In the lab, KAl3(SO4)2(OH)6 (R-3m) shows a volume of 9.42 Å³/atom (diffraction).
Task: estimate the PBE+D3 result for rhombohedral KAl<sub>3</sub>(SO<sub>4</sub>)<sub>2</sub>(OH)<sub>6</sub> (R-3m).
Answer: mean atomic volume 9.4 Å³/atom

Q: What does PBE+D3 give for Nb4AlC3 (P63/mmc)?
A: The mean atomic volume is 12.7 Å³/atom.